Compound; Symmetry; System; experimental value; Theory; Calculated smallest direct gap [eV]
dipotassium ditelluride(11-20); P63/mmc, hexagonal; 5.6-Å-thick slab; -; LDA; 0.971
TlMgO6I(11-20); P312, trigonal; 5.2-Å-thick slab; -; HSE; 3.154
VPbO3Cl(001); Pnma, orthorhombic; 3.6-Å-thick slab; bulk VPbO3Cl (Pnma): band gap = 2.25 eV (powder, diffuse reflectance); HISS+SOC; 3.908
ordered ZnSe0.2Te0.8(010); Cm, monoclinic; 8.5-Å-thick slab; -; HSE; 2.755